| crystal | space group | system | theory | remark | V/N [Å3/atom] | measured |
|---|---|---|---|---|---|---|
| MgHgS2 | No. 166 | - | LDA | - | 23 | - |
| NbGaF6 | P312 | -0.8% biaxial strain in the (0001) plane | SevenNet-0 (machine-learned potential) | doubtful: it relaxed to a cell whose proportions differ from the given one's by over 8% | 19 | - |
| CdHgZn2S4 | No. 8 | +0.75% [010] uniaxial strain | MACE-MPA-0+D3(BJ) (machine-learned potential) | - | 22 | - |
| TaNi3 | No. 223 | - | PBEsol | - | 12 | TaNi3 (Pmmn): volume 12.22 Å³/atom (diffraction) |
| Cd2InN | R-3m | - | HSE03 | - | 19 | - |
| PdAg3 | I4/mmm | - | r²SCAN | - | 17 | - |
| Ta2NbW3C4 | No. 6 | - | PET-MAD-S 1.6 (machine-learned potential) | - | 12 | - |
| IrAg7 | No. 225 | - | rMS-RPBEl | - | 17 | - |
| t-lanthanum niobate | - | -0.8% equibiaxial strain in (001) | MACE-MPA-0 (machine-learned potential) | - | 14 | unstrained LaNbO4 (C2/c): volume 13.95 Å³/atom (diffraction) |
| ZrZnInAl | No. 47 | - | r2SCAN+SOC | - | 18 | - |
| SnCdSeTe | No. 99 | - | rVV10 | - | 29 | - |
| CaPd2PSb | I4mm | - | PBEsol | - | 19 | - |